We ran DFT (r2SCAN) on ZrAuAl (P63mc) and found that its shear modulus is 73 GPa and its modulus of elasticity is 184 GPa.
When AlIr₃Pr₂ (R-3m) is calculated with DFT (r2SCAN), the shear modulus is 59 GPa and the modulus of elasticity is 157 GPa.
When AgNiTi₄ (P4/mmm) is calculated with DFT (r2SCAN), the shear modulus is 55 GPa and the modulus of elasticity is 146 GPa.
When C₂HfTi (R-3m) is calculated with r2SCAN+rVV10, the shear modulus is 192 GPa and the modulus of elasticity is 460 GPa.
We ran DFT (r2SCAN) on PdAg40Au15 (P1) and found that its shear modulus is 30 GPa and its modulus of elasticity is 83 GPa.
We ran r2SCAN+rVV10 on scheelite-type BaMoO₄ and found that its shear modulus is 27 GPa and its modulus of elasticity is 70 GPa.
We ran DFT-PBEsol on HfSnY (I4/mmm) and found that its shear modulus is 35 GPa and its modulus of elasticity is 91 GPa.
We ran DFT-PBEsol on MnCoAl2 (I4/mmm) and found that its shear modulus is 86 GPa and its modulus of elasticity is 217 GPa.
When Ta3Ge (P42/n) is calculated with r2SCAN+rVV10, the shear modulus is 85 GPa and the modulus of elasticity is 226 GPa.
When Ga₂Nb₅Sb (I4/mcm) is calculated with DFT (r2SCAN), the shear modulus is 104 GPa and the modulus of elasticity is 260 GPa.
We ran r2SCAN+rVV10 on durangite (AlAsFNaO₄) and found that its shear modulus is 65 GPa and its modulus of elasticity is 162 GPa.
When Hf9Mo4Fe (P63/mmc) is calculated with DFT (r2SCAN), the shear modulus is 48 GPa and the modulus of elasticity is 130 GPa.
When B₃Pd₁₆ (C2/c) is calculated with DFT (r2SCAN), the shear modulus is 44 GPa and the modulus of elasticity is 123 GPa.
We ran r2SCAN+U on CoO₃₂Ti₇V₁₆ (I-42m) and found that its shear modulus is 63 GPa and its modulus of elasticity is 170 GPa.
We ran r2SCAN+rVV10 on Sb₂SiTiZr₄ (I4/mcm) and found that its shear modulus is 69 GPa and its modulus of elasticity is 176 GPa.
When Cd₇Cu₁₆NiS₁₆Sn₈Te₁₆ (Fmm2) is calculated with r2SCAN+rVV10, the shear modulus is 21 GPa and the modulus of elasticity is 57 GPa.
We ran r2SCAN+rVV10 on Al₄La (I4/mmm) and found that its shear modulus is 31 GPa and its modulus of elasticity is 82 GPa.
We ran r2SCAN+rVV10 on BiGdSe₃ (R3m) and found that its shear modulus is 20 GPa and its modulus of elasticity is 49 GPa.
When GaGeK (P6₃/mmc) is calculated with DFT (r2SCAN), the shear modulus is 26 GPa and the modulus of elasticity is 61 GPa.
When EuTiO3 (Pm-3m) is calculated with DFT (r2SCAN), the shear modulus is 114 GPa and the modulus of elasticity is 287 GPa. Experimentally, it has a Young's modulus of 280 GPa (from the resonant ultrasound elastic moduli of Li et al.).
We ran r2SCAN+U on ZnNi7Ge12O32 (Cm) and found that its shear modulus is 78 GPa and its modulus of elasticity is 202 GPa.
We ran r2SCAN+rVV10 on AuCd₁₁Te₁₆Zn₄ (I-42m) and found that its shear modulus is 14 GPa and its modulus of elasticity is 37 GPa.
We ran DFT (r2SCAN) on A15 Cr₃Si (spin-paired calculation) and found that its shear modulus is 170 GPa and its modulus of elasticity is 422 GPa. When Cr3Si (Pm-3n) is measured, the shear modulus is 137 GPa and the Young's modulus is 342 GPa (single crystal, Voigt-Reuss mean of ultrasonic elastic constants).
When Ba3Ga2N4 (Pnna) is calculated with r2SCAN+rVV10, the shear modulus is 33 GPa and the modulus of elasticity is 88 GPa.
When Ca₂Ga₃ (Cmcm) is calculated with DFT (r2SCAN), the shear modulus is 27 GPa and the modulus of elasticity is 67 GPa.
When Bi₇Ga₁₆S₃₂W (I4) is calculated with DFT (r2SCAN), the shear modulus is 21 GPa and the modulus of elasticity is 49 GPa.
We ran DFT (r2SCAN) on BiGa₂Se₄ (P4/nnc) and found that its shear modulus is 18 GPa and its modulus of elasticity is 43 GPa.
We ran DFT (r2SCAN) on AuFePd₆ (P4/mmm) and found that its shear modulus is 56 GPa and its modulus of elasticity is 152 GPa.
We ran r2SCAN+rVV10 on Ba2P2S5 (Pca21) and found that its shear modulus is 16 GPa and its modulus of elasticity is 41 GPa.
When Ba₅Hf₄S₁₃ (I4/mmm) is calculated with r2SCAN+rVV10, the shear modulus is 41 GPa and the modulus of elasticity is 103 GPa.
When S₄Sc₅Sn (C2/m) is calculated with DFT (r2SCAN), the shear modulus is 51 GPa and the modulus of elasticity is 129 GPa.
When ScTe₈Zr₄ (R-3m) is calculated with DFT (r2SCAN), the shear modulus is 29 GPa and the modulus of elasticity is 72 GPa.